DFT-r2SCAN run on BCuSSe (Cc), at 16 GPa finished: electron effective mass = 0.41 m_e
DFT-PBEsol run on Al (aluminum) (Im-3m), at 2.5 GPa finished: volume = 16.1 Å³/atom [measured: Al (Fm-3m) at ambient pressure: volume = 16.60 Å³/atom (diffraction)]